[DFT-r2SCAN] SiC(0001) (space group P-3m1): surface energy = 3.37 J/m²; vs experiment: SiC (phase not stated): mean surface energy 2.8 J/m² (ceramic)
[DFT-HSE06] CdZn₇P₁₆ (space group Pc): calculated band gap with spin-orbit coupling = 2.02 eV
[DFT-r2SCAN] InMo3O6 (space group P-1): formation energy = -1.79 eV per atom
[DFT-r2SCAN] double perovskite Sr₂YTaO₆(010): surface energy = 1.28 J/m²
[DFT-HSE06] Sc₃InO₆ (space group Pcca): formation energy = -3.19 eV per atom
[r2SCAN+U] Ba₁₆Cu₇Hf₂Te₇O₄₈ (space group P4/mmm): magnetic moment = 0.00 μB per atom
[r2SCAN+rVV10] CaMgS₂ (space group P3m1): hole mass in the lightest direction = 1.82 mₑ, hole mass in the heaviest direction = 7.38 mₑ, distance from the holes' edge to the other spin's = 0.00 eV, holes' distance to the next band at their edge = 0.00 eV
[DFT-r2SCAN] MgMnW₃N₅ (space group R3m), neutral N vacancy (V(N)), under nitrogen-rich conditions: formation energy = 0.41 eV
[DFT-r2SCAN] HoNi₄In (space group F-43m): volume = 14.0 Å³ per atom
[DFT-r2SCAN] Hf₂Co₃Be (space group R-3m): volume = 13.2 Å³ per atom
[r2SCAN+rVV10] Rb₃AuIn₈ (space group I-4m2): calculated band gap = 0.00 eV
[DFT-r2SCAN] AcTaO₄ (space group C2/c): mean surface energy of the equilibrium shape = 0.92 J/m², share of the equilibrium shape on its main form of face = 28 %, flatness of the equilibrium shape = 1.44, elongation of the equilibrium shape = 1.01, sphericity of the equilibrium shape = 0.91, formation energy of a 5 nm particle = -3.400 eV per atom
[DFT-r2SCAN] LaCo₂Al₉(20-21) (space group P6/mmm) (remark: perhaps lowered by a distortion): surface energy = 0.83 J/m²
[DFT-r2SCAN] Zr₂NbGe₂(201) (space group P4/mbm): surface energy = 1.97 J/m²
[r2SCAN+rVV10] Zr₃Ni₃Sb₄ (space group I-43d): volume = 18.6 Å³ per atom; vs experiment: volume 18.60 Å³/atom (295 K, diffraction)
[DFT-r2SCAN] Rb₃CuF₆ (space group P2₁/c): formation energy = -2.55 eV per atom